Re1 Si1 Ti1(10-10) (space group P-62m), 13.7 Å film / GGA-PBEsol / DOS near EF (about ±0.2 eV): 0.572 states/eV per atom
Hf3Rh3Si2Ge (space group P-6) / PET-MAD-S 1.6 (machine-learned potential) / bulk elastic modulus: 174 GPa
Ir3 Pd1 (space group Pm-3m) / MACE-MPA-0 (machine-learned potential) / shear modulus (VRH average): 156.3 GPa / isotropic Young's modulus in the Voigt–Reuss–Hill (VRH) scheme: 404.6 GPa / max. Γ phonon freq. (computed cell): 187.8 cm⁻¹ / enthalpy of mixing ΔH_mix with respect to pure Fm-3m palladium and Fm-3m iridium: 158.8 meV atom⁻¹ / Hill-averaged Poisson ratio: 0.294 / longitudinal wave velocity of the polycrystalline aggregate: 5.238 km s⁻¹
Al1 Ga1 N4 Sc2 (space group Cm) / GGA-PBE / E_form: -1.2 eV atom⁻¹
rutile HfO₂(100), 9.6 Å film / GGA-PBE / valence band maximum below the vacuum level: 7.6 eV
O4 Ru1 V1(100) (space group Cmmm), 9.8 Å film / optB88-vdW / calculated energy gap: 0.0 eV
Na6AgAuO2 (space group Fm-3m) / GGA-PBEsol / E_form: -0.7 eV atom⁻¹
fluorite-type PtAl2 (space group Fm-3m), neutral Pt vacancy, 48-atom cell / DFT-LDA / DOS near EF (about ±0.4 eV): 0.377 states/eV per atom
In3GaTeSe3 (space group Cm) / optB88-vdW (remark: doubtful: the gap is so narrow that the bands may be inverted) / mh* (harmonic average over directions): 0.102 mₑ
In1 N3 Sc1 Y1 (space group I4mm), Al on the Sc site (Al_Sc), 1 in 5 / SevenNet-l3i5 (machine-learned potential) / substitutional energy: 2.4 eV
zinc-blende InSb (space group F-43m), Pb on the In site (Pb_In), 1 in 16 / GGA-PBE / lattice constant a: 6.665 Å / average distance from the dopant site to its 4 nearest neighbors: 3.008 Å / lattice volume change on a per-atom basis: 1.310 %
O1 Zn1 (space group F-43m) / rigid-ion Morse (force field) / atomic volume: 12 Å^3/atom [observed: O1 Zn1 (P63mc): volume = 11.90 Å³/atom (298 K, diffraction)]
Ge4 Ni1 Pd2 Pt1 (space group Pm) / DFT-LDA / DOS near EF (about ±0.4 eV): 0.328 states/eV per atom
Ag1 Na1 O1(110) (space group F-43m), 8.1 Å film / GGA-PBE / surface energy γ: 0.1 J m-2
Sc3Al2InN6 (space group Cm) / WC (remark: doubtful: it includes the strain energy of another functional's geometry) / enthalpy of mixing ΔH_mix from the C2/m end members ScInN₂ and ScAlN₂: 25.99 meV atom⁻¹
ordered Ge₀.₅Si₀.₅O₂ (space group P2/c) / HSE06 hybrid DFT / calculated largest Eg near the Fermi energy: 4.845 eV / calculated highest occupied to lowest unoccupied eigenvalue gap: 4.845 eV
NbWGeSi3 (space group Amm2), (010) surface, 4.6 Å film / GGA-PBEsol / mean nearest-neighbor separation: 2.531 Å / slab thickness between the outermost nuclei: 2.615 Å / minimum interatomic distance: 2.489 Å
C4 Mo1 Nb1 Zr2 (space group P-1), B on the C site (B_C) (next to 2 Mo, 1 Nb and 3 Zr), 1 in 16 / r2SCAN meta-GGA (remark: doubtful: it includes the strain energy of another functional's geometry) / substitutional energy: 0.3 eV
Ti (space group Fm-3m) / DFT-LDA / DOS near EF (about ±0.2 eV): 1.671 states/eV per atom / average electron speed at the Fermi level: 3.583 10⁵ m/s
Al1 As4 In4 P1 (space group Cm), neutral native Al interstitial (Alᵢ), 30-atom cell, from the pure elements / PBEsol+D3 (remark: doubtful: it includes the strain energy of another functional's geometry) / ΔEf: 2.1 eV
w-BN(10-10), 6.6 Å film / revTPSS / electron affinity: 1.1 eV [observed: BN (cubic, F-43m): electron affinity = -0.3 eV]
C1 Nb1 Ta1 (space group P3m1), neutral vacant C site (Va_C), 27-atom cell / GGA-PBE / mean outward NN displacement Δr around the defect: 0.046 Å / maximum host-atom displacement: 0.051 Å
As1 Br1 Zn2(11-20) (space group R3m), 4.1 Å film / HSE06 hybrid DFT / calculated energy gap: 3.3 eV
Lu1 Nb1 O8 Si2 (space group I-4m2), B on the Si site (B_Si) (site 2 of 2), 1 in 6 / r2SCAN meta-GGA / calculated largest Eg near the Fermi energy: 2.779 eV / calculated highest occupied to lowest unoccupied eigenvalue gap: 0.163 eV